DFT results

Task: estimate the PBEsol+DMFT result for tetragonal YMn2Co2 [#139] (keeping the YTi2Co2 lattice).
Answer: calculated band gap Eg 0.00 eV

Q: What does DFT (r2SCAN) give for tetragonal ZrAgGe2 [#129] (keeping the ZrCuGe2 lattice)?
A: The calculated band gap Eg is 0.00 eV.

Task: estimate the HSEsol+SOC result for orthorhombic Nb2VNi [#40] (-1.6% uniaxial deformation along [010]).
Answer: calculated band gap Eg 0.00 eV

Q: What does DFT-PBEsol give for Cd2SnSiAs2Sb2 [P1]?
A: The calculated band gap Eg is 0.00 eV.

Task: estimate the TASK result for monoclinic MgHgZn2Se2S2 [#8].
Answer: calculated band gap Eg 2.24 eV

Task: estimate the hybrid DFT (HSE06) result for TiCo2Sn [P4/mmm] (-1% biaxial strain in the (001) plane) (remark: doubtful).
Answer: calculated band gap Eg 0.00 eV

Q: What does TM give for monoclinic C3H9ClSi [#11]?
A: The calculated band gap Eg is 5.86 eV.

Q: What does DD-RSH-CAM give for monoclinic BaSiTe3 [#12]?
A: The calculated band gap Eg is 1.88 eV.

Q: What does DFT (LDA) give for tetragonal Fe2CoNi [#123] (under biaxial strain of -4.5% in the (110) plane)?
A: The calculated band gap Eg is 0.00 eV.

Task: estimate the PBE0 result for trigonal Hf4SnS3Se7 [#156] (-0.8% uniaxial deformation along [1-100]).
Answer: calculated band gap Eg 1.58 eV

Task: estimate the hybrid DFT (HSE06) result for tetragonal Zr2Ti4TaMoGe4 [#107].
Answer: calculated band gap Eg 0.00 eV

Q: What does hybrid DFT (HSE06) give for BaCu4P2 [R-3m] (-3% biaxial strain in the (0001) plane)?
A: The calculated band gap Eg is 0.00 eV.

Q: What does hybrid DFT (HSE06) give for rhombohedral LiCo2IO6 [#146] (remark: doubtful: the k-points may have missed a band edge, or a crossing of bands)?
A: The calculated band gap Eg is 2.12 eV.

Q: What does hybrid DFT (HSE06) give for tetragonal BeCP2 [#122]?
A: The calculated band gap Eg is 1.59 eV.

Task: estimate the r2SCAN-L result for orthorhombic Ta9Cu [#65] (at p = 1.5 GPa).
Answer: calculated band gap Eg 0.00 eV

Q: What does DFT (r2SCAN) give for CeIrAl4Ga2 [P4/mmm] (at 6 GPa)?
A: The calculated band gap Eg is 0.00 eV.

Q: What does hybrid DFT (HSE06) give for trigonal HfZr3S6Se2 [#156]?
A: The calculated band gap Eg is 0.83 eV.

Q: What does GW (G0W0@r2SCAN) give for an isolated sheet of Sn4Se3Te (in-plane strain: +1.5%, biaxial)?
A: The calculated band gap Eg is 2.25 eV.

Task: estimate the r2SCAN0+SOC result for monoclinic MgBi2O4 [#12] (at p = 6 GPa).
Answer: calculated band gap Eg 3.79 eV

Task: estimate the HSE06+D3(BJ) result for orthorhombic CN6O [#62] (at p = 3 GPa).
Answer: calculated band gap Eg 4.63 eV

Task: estimate the HSE06+D3 result for orthorhombic titanium(II) chloride [#42].
Answer: calculated band gap Eg 1.30 eV

Task: estimate the r2SCAN+D3(BJ) result for hexagonal niobium(IV) sulfide [#187] (at p = 3 GPa).
Answer: calculated band gap Eg 0.00 eV
Experiment gives NbS2 (phase not stated) at ambient pressure a band gap of 0 eV (a metal, no gap).

Q: What does DFT-PBEsol give for monoclinic Hf5ZrO2 [#5]?
A: The calculated band gap Eg is 0.00 eV.

Q: What does PBEsol+DMFT give for rhombohedral Co4Ga3Ge [#166]?
A: The calculated band gap Eg is 0.00 eV.

Task: estimate the r2SCAN+D3(BJ) result for MoP [P-6m2].
Answer: calculated band gap Eg 0.00 eV
When it is measured, the band gap is 0 eV (a metal, no gap).

Task: estimate the hybrid DFT (HSE06) result for tetragonal Sr4Au3Sb [#139] ((001) plane strained biaxially by +2%, remaining dimensions unchanged).
Answer: calculated band gap Eg 0.00 eV

Q: What does N12-SX give for hexagonal LiBiO2 [#194]?
A: The calculated band gap Eg is 1.61 eV.

Q: What does GW (G0W0@PBEsol) give for orthorhombic Mg2InSbN4 [#31]?
A: The calculated band gap Eg is 2.02 eV.

Q: What does hybrid DFT (HSE06) give for cubic TiNb15 [#221]?
A: The calculated band gap Eg is 0.00 eV.

Task: estimate the DFT (r2SCAN) result for tetragonal HfTiRhCu3 [#99] (keeping the HfTiRhAu3 lattice).
Answer: calculated band gap Eg 0.00 eV

Q: What does DFT (LDA) give for scheelite-type BaWO4 [I41/a] (-3.6% uniaxial strain along [001])?
A: The calculated band gap Eg is 4.64 eV.

Task: estimate the GW (G0W0@PBEsol) result for B2 PtAl [Pm-3m].
Answer: calculated band gap Eg 0.00 eV
When PtAl (cubic chiral B20 (FeSi type), P213) is measured, the band gap is 0 eV (metallic, no gap).